{"compound": "HgZn3Te4", "space_group": "Pmn2_1", "system": "Ag at an interstitial site", "method": "the study of a defect in DD-RSH-CAM (with r2SCAN+rVV10's lattice and size correction)", "donor level below the CBM (DD-RSH-CAM) [eV]": 0.04, "EA − E_VBM of the defect (DD-RSH-CAM) [eV]": 2.05, "deepest defect level from the nearest band edge (DD-RSH-CAM) [eV]": 0.04}
{"compound": "Sm3TmO6", "space_group": "Ia-3", "system": "(111) surface plane", "method": "HSE06, as a correction to r2SCAN", "remark": "4f levels left out", "IP (HSE06, most stable facet) [eV]": 6.70, "electron affinity χ calculated with HSE06 [eV]": 1.63}
{"compound": "Mg2AgAl", "space_group": "Fm-3m", "method": "r2SCAN", "formation energy per atom [eV/atom]": -0.04}
{"compound": "ErNiGeSi2", "space_group": "Cmmm", "system": "(101) surface, no spin", "method": "r2SCAN", "surface energy γ [J/m2]": 1.44}
{"compound": "CdBeTe2", "space_group": "I-42d", "method": "DD-r2SCANH with spin-orbit coupling", "computed band gap [eV]": 2.74}
{"compound": "TlAgTe2", "space_group": "P4/nmm", "experimental value": "TlAgTe2 (phase not stated): band gap 0.6 eV", "method": "HSE06", "computed band gap [eV]": 0.00}
{"compound": "La2Ga6Al", "space_group": "P-3m1", "system": "interstitial C", "method": "r2SCAN", "Eb of one added C atom [eV]": -2.03, "relaxation volume Ω_rel of an interstitial carbon atom [Å³]": 8.7, "ΔM_tot of the cell on adding one C atom [μB]": 0.00}
{"compound": "K2AuAsS4", "space_group": "P2_1/m", "method": "r2SCAN+rVV10", "calculated density [g/cm³]": 3.79, "E_hull (compound itself excluded from the hull) [meV per atom]": -7, "crystal binding energy relative to isolated atoms [eV/atom]": 3.38}
{"compound": "Ag7CuCr8Hf8S32", "space_group": "Fmm2", "system": "(001) surface", "method": "r2SCAN", "surface energy γ [J/m2]": 0.64}
{"compound": "6H-perovskite Ba3NiIr2O9", "system": "neutral O vacancy defect, O-rich", "method": "r2SCAN", "formation enthalpy [eV]": 2.80}
{"compound": "Bi2TeS2", "space_group": "R3m", "method": "r2SCAN+D3", "energy per unit area required to peel a layer from the bulk [meV Å⁻²]": 21.3}
{"compound": "Ag7Zn16InB8O32", "space_group": "I-42m", "method": "r2SCANh", "total magnetic moment per atom [μB per atom]": 0.00}
{"compound": "CsICl2 (caesium dichloroiodide)", "space_group": "R-3m", "experimental value": "formation enthalpy -511 kJ/mol (powder, reaction calorimetry with aqueous silver nitrate)", "method": "r2SCAN+rVV10", "formation energy per atom [eV/atom]": -1.38}
{"compound": "Ba8BeSn7O16", "space_group": "P1", "method": "r2SCANh", "computed band gap with SOC [eV]": 2.01, "calculated density [g/cm³]": 5.86, "E_hull (compound itself excluded from the hull) [meV per atom]": 104}
{"compound": "cubic perovskite SrTaO3", "space_group": "Pm-3m", "system": "interstitial B", "method": "r2SCAN", "Eb of one added B atom [eV]": -2.41, "relaxation volume Ω_rel of an interstitial boron atom [Å³]": 4.1, "ΔM_tot of the cell on adding one B atom [μB]": 0.00}
{"compound": "Sr2CeMnO6", "space_group": "P2_1/c", "method": "HSE06", "computed min. direct gap [eV]": 3.85}
{"compound": "BiSb3S6", "space_group": "P2_1/m", "method": "r2SCAN+rVV10", "total magnetic moment per atom [μB per atom]": 0.00}
{"compound": "Sc5S2", "space_group": "C2/c", "system": "(201) surface plane", "method": "r2SCAN+rVV10", "work function Φ [eV]": 3.35}
{"compound": "Mn5Co3", "space_group": "P4/mmm", "method": "r2SCAN", "elastic shear modulus [GPa]": 89, "Young's modulus [GPa]": 222}
{"compound": "Zr15GeO32", "space_group": "P1", "method": "HSE06", "computed band gap [eV]": 5.20}
{"compound": "HfZr3Si2", "space_group": "Fmm2", "method": "r2SCAN+rVV10", "bulk modulus B0 [GPa]": 138}
{"compound": "Ti3NbC2", "space_group": "R-3m", "system": "isolated Ge solute atom", "method": "r2SCAN", "heat of solution of germanium on the carbon sublattice [eV]": 0.78, "enthalpy of solution of Ge substituting for C at the solubility limit [eV]": 2.83, "Ge_C defect relaxation volume ΔV_rel [Å³]": 10.2}
{"compound": "Ce3Rh4Si4", "space_group": "Immm", "system": "(112) surface plane", "method": "r2SCAN", "work function Φ [eV]": 3.46}
{"compound": "NaNiIO6", "space_group": "P312", "method": "r2SCAN+U+rVV10, without spin-orbit coupling, at 300 K", "m*_DOS,e [mₑ]": 6.22, "density of states effective mass of holes mdh [mₑ]": 12.32}